Computed values

According to r²SCAN+D3(BJ)-ATM, KBa4Bi3O (I4/mcm) has a volume of 37.7 A^3/atom. Experimentally, it has a volume of 37.22 Å³/atom (293 K, diffraction).
At the CHGNet 0.3.0 (machine-learned potential) level, Ir2PdNiSi4 (Pm) shows a volume of 14.1 A^3/atom.
According to rev-vdW-DF2, Ge2SbGaTe5 (P3m1) (-1% biaxial strain in the (0001) plane) has a volume of 28.0 A^3/atom.
At the DFT (PBE) level, SnSiO4 (C2) (at 1.5 GPa) shows a volume of 17.4 A^3/atom.
According to r²SCAN+rVV10, VOs2Al (Fm-3m) has a volume of 13.4 A^3/atom.
According to DFT (PBEsol), Al8P7As (Cm) (+1% biaxial strain in the (010) plane) has a volume of 21.6 A^3/atom.
At the DFT (PBE) level, KFe2As2 (I4/mmm) shows a volume of 19.9 A^3/atom.
According to SevenNet-0 (machine-learned potential), Mg5CdO6 (C2/m) has a volume of 10.3 A^3/atom.
According to r²SCAN+D3(BJ), ZrSnS2Se2 (P3m1) has a volume of 24.3 A^3/atom.
At the DFT (PBE) level, InAl2Sb3 (P3m1) shows a volume of 32.3 A^3/atom.
At the DFT (PBEsol) level, Ni6In2BiSb (Pmm2) (+1% biaxial strain in the (100) plane) shows a volume of 15.7 A^3/atom.
According to DFT (r2SCAN), HfZr3O8 (Amm2) (-0.5% biaxial strain in the (010) plane) has a volume of 11.1 A^3/atom.
At the MEAM (force field) level, Ni2Cu3 (I4/mmm) (+2% uniaxial strain along [110]) shows a volume of 11.5 A^3/atom.
At the PET-MAD-S 1.6 (machine-learned potential) level, BiSbO4 (Cmmm) (+0.8% uniaxial strain along [010]) shows a volume of 14.4 A^3/atom. Experiment gives unstrained BiSbO4 (C2/c) a volume of 12.86 Å³/atom (293 K, diffraction).
At the rev-vdW-DF2 level, HfSnS4 (P-3m1) shows a volume of 22.6 A^3/atom.
According to DFT (PBE), Mn4FeC2 (P1) has a volume of 9.1 A^3/atom.
According to DFT (PBEsol), Pt2Mo-type MoNi2 (-1% biaxial strain in the (001) plane) has a volume of 11.7 A^3/atom.
At the PET-OMAD-S (machine-learned potential) level, cubic GaP shows a volume of 20.1 A^3/atom. Experimentally, it has a volume of 20.24 Å³/atom (diffraction).
According to rev-vdW-DF2, H12CuSnN2O6 (P-1) (-1.5% biaxial strain in the (100) plane) has a volume of 7.6 A^3/atom. In experiments on unstrained H12CuSnN2O6 (P-1), the volume is 7.88 Å³/atom (diffraction).
At the MACE-MPA-0 (machine-learned potential) level, AgLi2Sb (Fm-3m) shows a volume of 17.6 A^3/atom. In experiments on AgLi2Sb (F-43m), the volume is 17.83 Å³/atom (diffraction).
According to PET-OMAD-S (machine-learned potential), HfZrTi2N4 (R3m) (+1% biaxial strain in the (0001) plane) has a volume of 10.6 A^3/atom.
At the DFT (PBEsol) level, Li2TiMoO6 (R3) shows a volume of 10.0 A^3/atom.
At the PET-OMAD-S (machine-learned potential) level, Zn4GeSi3N8 (P-4) (+0.8% biaxial strain in the (110) plane) shows a volume of 10.6 A^3/atom.
According to EAM (force field), Fe5Co2PdNi2 (P4/mmm) (-1.5% uniaxial strain along [001]) (remark: doubtful: it relaxed to a cell whose proportions differ from the given one's by over 8%) has a volume of 11.7 A^3/atom.